Calculated properties

MgZn2O3 (P3m1), Ni substituting for Zn (site 1 of 2), 12.5% Ni; LDA; cell parameter a: 3.193 Å; c: 7.750 Å; ⟨d⟩ from the doped site to its 4 NNs: 1.930 Å; volumetric strain based on volume per atom: -0.403 %
γ-MoC (P-6m2), (11-20) surface, 7.3 Å film; LDA; E_vac − EF: 4.6 eV [experiment: MoC (phase not stated): work function = 3.8 eV]
SnSi2Ge3 (P3m1, #156), antimony replacing tin (Sb_Sn), 1 in 4; PBEsol; cell parameter a: 4.061 Å; c: 9.968 Å; ⟨d⟩ from the doped site to its 4 NNs: 2.633 Å; volumetric strain based on volume per atom: 0.308 %
ordered W0.5Mo0.5Al5 (P312, #149); PBE; N(E) within ~0.4 eV of EF: 0.195 states/eV per atom
orthorhombic MgGeN2 (Pna21), (010) surface, 10.0 Å film; PBE; ionisation energy: 5.5 eV
copper antimony disulfide (Pnma, #62), (1 0 0) face, 15.0 Å film; PBEsol; surface energy: 0.5 J m-2
ZrHf3C3N (R3m, #160), boron replacing carbon (B_C) (site 3 of 3), 1 in 12; SevenNet-0 (machine-learned potential); substitutional energy: 1.1 eV
ZnMg3Si4N8 (R-3m, #166); rev-vdW-DF2 (remark: doubtful: it includes the strain energy of another functional's geometry); mixing energy relative to ZnSiN2 and MgSiN2 in the R-3m structure: -4.145 meV/atom
MoWSSe3 (P3m1, #156); PBE+D3(BJ); cell parameter a: 3.243 Å; c: 12.57 Å
SiGe (Iba2); PET-OMAD-S (machine-learned potential); formation enthalpy: 0.1 eV/atom
HgGa (P213, #198); PBE; mean atomic volume: 23 Å3/atom
NbSiAs (P4/nmm, #129), (1 0 0) face, 6.9 Å film; PBEsol; N(E) within ~0.2 eV of EF: 0.607 states/eV per atom
B20 nickel monosilicide (P213, #198), (0 0 1) face, 11.2 Å film; PBEsol; average nearest-neighbor distance ⟨dNN⟩: 2.309 Å; geometric slab thickness excluding atomic radii: 9.863 Å; minimum interatomic distance: 2.247 Å
V2In2O3S3 (C2, #5); HSE03; maximum spin magnetic moment on a single atom: 1.461 μ_B
cubic calcium titanate; LAK; mean atomic volume: 12 Å3/atom [experiment: CaTiO3 (Pnma): volume = 11.18 Å³/atom (diffraction)]
ScLiTe2 (R3m, #160), (11-20) face, 4.6 Å film; PBEsol; calculated energy gap: 1.7 eV